DFT results

- wurtzite GaN (P63mc): PBE0 computed Eg 3.93 eV [measured: band gap = 3.42 eV (direct)]
- SrMnOTe (Cmcm): HSEsol computed Eg 0.00 eV
- hexagonal CsMgCl3 (P63/mmc), -2.4% biaxial strain in the (0001) plane: revPBE computed Eg 5.50 eV [measured: unstrained CsMgCl3 (P63/mmc): band gap = 8.5 eV]
- ZrAl5C6 (C2/m), [010]–[001] shear strain: +1.5%: DFT (LDA) computed Eg 0.00 eV
- ordered WS1.5Se0.5 (P21/m): HSE06@PBE computed Eg 1.41 eV
- InGaAs2 (P3m1), -1.5% biaxial strain in the (0001) plane: r²SCANh computed Eg 0.34 eV [measured: Ga0.5In0.5As (alloy): band gap = 0.8 eV (polycrystal, 100 K, direct, n = 5e16 to 2.5e18 cm-3, photoconductivity)]
- InAu2Sb3 (P3m1): DFT-PBEsol computed Eg 0.00 eV
- ordered Mg0.5Zn0.5Te (P3m1): HSE06@PBE computed Eg 2.38 eV
- BeO (P42/mnm): HSE06@PBE computed Eg 9.05 eV [measured: BeO (P63mc): band gap = 10.6 eV]
- Ag2ZnGeS4 (I-4), +1.5% biaxial strain in the (001) plane, other dimensions held: AM05 computed Eg 0.91 eV [measured: unstrained Ag2ZnGeS4 (tetragonal, I-42m): band gap = 2.5 eV]
- PtTiSi2 (Pmn21): DFT-PBE computed Eg 0.00 eV
- spinel Sn3N4 (Fd-3m), [110]–[001] shear strain: +3.6%: GLLB-SC computed Eg 0.85 eV [measured: unstrained Sn3N4 (γ, spinel, Fd-3m): band gap = 1.55 eV]
- Pt2NiCu9 (P4/mmm), -3% biaxial strain parallel to (110): DFT (LDA) computed Eg 0.00 eV
- Y2Se2HI (Pmm2), +3% biaxial strain in the (010) plane: HSE06@PBE computed Eg 1.12 eV
- ZrNbSi4 (Amm2): DFT-PBEsol computed Eg 0.00 eV
- BiNbZr2H6 (Amm2), at 1.5 GPa: optB88-vdW computed Eg 0.00 eV
- Ta2O5 (Cmmm), +3% [100] uniaxial strain: RPBE computed Eg 1.97 eV [measured: unstrained Ta2O5 (phase not stated): band gap = 3.9 eV]
- BiSbSeTe2 (R3m), -2.4% [0001] uniaxial strain: HSE06@PBE (remark: doubtful: the step to a band edge, which was taken from another method's bands, may not hold here) computed Eg 0.00 eV
- Mg2Cd3ZnTe6 (C222): revPBE computed Eg 1.39 eV
- HfZr2S6 (P-3m1), under 2 GPa: DFT (r2SCAN) (remark: doubtful: so small a gap may close between the k-points) computed Eg 0.04 eV
- willemite-II Si3N4 (I-43d): GFN1-xTB (tight binding) computed Eg 4.60 eV [measured: Si3N4 (amorphous): band gap = 5.0 eV (stoichiometric)]
- SrLaCuO4 (I4mm), -1.5% biaxial strain parallel to (001): DFT (r2SCAN) computed Eg 0.00 eV
- Rb6O2ClI (P4/mmm): HSE06@PBE computed Eg 1.89 eV
- ordered Na1.5Li1.5P (P3m1): HSE06@PBE computed Eg 1.82 eV